First-principles data

Within Buckingham (force field), rutile TiO2 (ε_[110] = +4.5%, uniaxial) is found to have a strain-induced change in total energy of 25.57 meV atom⁻¹ and a longitudinal stress in uniaxial tension (+) or compression (−) of 17.07 GPa.

TiSiO4 (F-43m) (on the lattice of GeSiO4) was studied in TASK (remark: doubtful), where its direction-averaged hole mass mh (harmonic mean) equals 1.733 m_e.

Within PBEsol, barium nickel vanadium oxide (BaNi2V2O8) (R-3) is found to have a direction-averaged hole mass mh (harmonic mean) of 3.675 m_e and a maximum spin magnetic moment on a single atom of 1.336 Bohr magnetons. When it is measured, the ordered moment is 1.55 μB (for Ni, 8 K, neutron powder diffraction).

strontium aluminum tantalum oxide (Sr2AlTaO6) (P4/mmm) (biaxial ε∥ = +2%, (001) plane) was studied in LDA, where its electron effective mass equals 0.42 m_e.

A two-dimensional (2D) nanosheet of zinc mercury bromide (ZnHgBr4) was studied in SCAN, where its E_vac − E_VBM equals 7.08 eV.

Pb4SSeTe2 (Pm) was studied in rVV10, where its density equals 7.456 g/cm3, its avg. NN distance rNN equals 3.007 Å, its lattice constant a equals 4.583 Å, its cell length b equals 4.500 Å, its lattice parameter c equals 12.91 Å and its conventional unit-cell parameter β equals 90.50 °.

Nb2CPb (P63/mmc) was studied in r2SCAN, where its ΔEf equals -0.39 eV per atom.

Within LDA, Al4Se3S (P3m1) (fixed Ga4Se3S cell) is found to have a direction-averaged hole mass mh (harmonic mean) of 0.352 m_e.

Within PBE+D3(BJ), Cu2Ga2Se3Te (R3m) is found to have an average volume per atom of 22.5 Å³/atom.

Within GFN1-xTB (tight binding), a two-dimensional (2D) nanosheet of tungsten platinum sulfide (WPt2S6) is found to have a calculated electronic band gap of 0.00 eV.

WMoP2Br2 (P-6m2) (at a pressure of 2 GPa) was studied in rev-vdW-DF2, where its lattice constant a equals 3.199 Å, its lattice parameter c equals 12.26 Å, its density equals 7.667 g/cm3, its avg. NN distance rNN equals 2.543 Å, its shortest P–neighbor distance in the first coordination shell equals 2.451 Å and its distance from phosphorus to the furthest atom in its first coordination sphere equals 2.451 Å.

Within PET-OMat-S (machine-learned potential), titanium niobium nitride (Ti4NbN5) (I4/m) (biaxial ε∥ = -1.5%, (001) plane) is found to have a strain-induced change in total energy of 8.801 meV atom⁻¹ and a direction-averaged in-plane stress σip (positive for tension) of -9.928 GPa.